First-principles data

Q: What does r2SCAN give for Cu2InGaO4 (C2/m) (at 2.5 GPa)?
A: The min. optical phonon freq. at Γ (imag. as negative) is 98.48 1/cm.

Task: estimate the r2SCAN result for monoclinic HgZn₃S₂Se₂ (Cm, #8).
Answer: m_e* 0.12 m_e

Q: What does PET-OMAD-S+D3(BJ) (machine-learned potential) give for monoclinic AlB₅N₃P₃ (Cm, #8) (-1.6% biaxial strain in the (001) plane)?
A: The V/N is 11 Å^3/atom.

Task: estimate the PBE result for tetragonal strontium hafnium oxide (P4/mbm, #127).
Answer: total energy with respect to the I4/mcm structure 6.32 meV/atom

Q: What does LDA give for rhombohedral Al₇PAs₅Sb (R3m, #160)?
A: The m_e* is 0.35 m_e.

Q: What does SCAN give for L21 LaAg₂In?
A: The electronic DOS in a window of about ±0.2 eV centered on the Fermi energy is 0.352 states/eV per atom and the avg. Fermi velocity v_F is 6.982 10⁵ m/s.

Q: What does PBEsol give for tetragonal Fe₂Sb (iron antimonide) (P4/nmm, #129) (on the lattice of Fe2As)?
A: The calculated E_gap is 0.0 eV.

Q: What does r2SCAN give for beta-quartz silicon(IV) oxide?
A: The V/N is 14 Å^3/atom.
Experimentally, it has a volume of 13.23 Å³/atom (diffraction).

Task: estimate the GFN1-xTB (tight binding) result for hexagonal W₂MoTaS₈ (tungsten molybdenum tantalum sulfide) (P6̄m2, #187) (remark: without LO-TO splitting).
Answer: highest Γ-point phonon frequency 443 1/cm

Q: What does LDA give for monoclinic Ir₂CoNi₅Si₈ (iridium cobalt nickel silicide) (Pm, #6)?
A: The electronic DOS in a window of about ±0.4 eV centered on the Fermi energy is 0.327 states/eV per atom.

Q: What does PBEsol give for rhombohedral ScGa₂AlSe₆ (scandium gallium aluminum selenide) (R3, #146)?
A: The min. optical phonon freq. at Γ (imag. as negative) is 60.71 1/cm.

Task: estimate the PBEsol result for Cu2ZnSiO4 (P-3m1).
Answer: spin polarisation near the Fermi level -18.80 % and largest single-site spin moment (m_max) 0.081 μB

Q: What does PBE give for double perovskite barium magnesium tungstate?
A: The min. optical phonon freq. at Γ (imag. as negative) is 112.5 1/cm, the direction-averaged optical dielectric constant is 4.508, the polarization-averaged long-wavelength refractive index is 2.123 and the double refraction (n_e − n_o) is 0.000.

Q: What does PBEsol give for tetragonal intermetallic NiCu₂Zn (P4/mmm, #123) (+0.8% biaxial strain in the (001) plane)?
A: The V/N is 12 Å^3/atom.
In experiments on unstrained NiCu2Zn (P4/mmm), the volume is 12.01 Å³/atom (diffraction).

Task: estimate the r2SCAN result for chalcopyrite zinc germanium diphosphide.
Answer: V/N 20 Å^3/atom
Experimentally, it has a volume of 20.05 Å³/atom (diffraction).

Task: estimate the PBE+U result for orthorhombic RbMgFeF₆ (rubidium magnesium iron fluoride) (Imma, #74).
Answer: net spin moment 0.0 μB/atom